formula & symmetry & case & functional & volume [Å³ per atom] & observed \\
\hline
Cs$_3$AcV$_2$O$_8$ & P-3m1, No. 164 & - & DFT (r2SCAN) & 21 & - \\
lithium selenoindate & P-3m1, No. 164 & - & DFT (r2SCAN) & 22 & - \\
TlI7 & P21/m & - & r2SCAN+rVV10 & 43 & - \\
rhombohedral tetraaluminium tricarbide & R-3m, No. 166 & - & hybrid DFT (HSE06) & 11 & volume = 11.42 Å³/atom (diffraction) \\
MnNbI6 & R3 & - & r2SCAN+U+rVV10 & 37 & - \\
alpha-BaZn$_2$As$_2$ & Pnma, No. 62 & - & r2SCAN+rVV10 & 23 & volume = 23.19 Å³/atom (diffraction) \\
Sr$_2$AgBi & Fm-3m, No. 225 & - & DFT (r2SCAN) & 32 & - \\
Be$_2$VN$_3$ & P-3m1, No. 164 & - & r2SCAN+rVV10 & 8 & - \\
WNi$_2$Os$_3$ & P2$_1$/m, No. 11 & - & DFT-PBE & 13 & - \\
BaCr$_2$Bi$_2$ & I4/mmm, No. 139 & - & r2SCAN+rVV10 & 28 & - \\
Hf2V3Ga & P63/mmc & no spin & DFT (r2SCAN) & 16 & - \\
WReOs$_7$Pd & Amm2, No. 38 & - & DFT-PBE & 15 & - \\
GdBe$_2$ & Fd-3m, No. 227 & - & r2SCAN+rVV10 & 15 & - \\
MnPd$_2$F$_6$ & R3, No. 146 & - & r2SCAN+U & 15 & - \\
La$_3$EuIr$_2$Si$_6$ & P6/mmm, No. 191 & - & DFT (r2SCAN) & 22 & - \\
LiAgSe & P-43m & - & DFT (r2SCAN) & 20 & - \\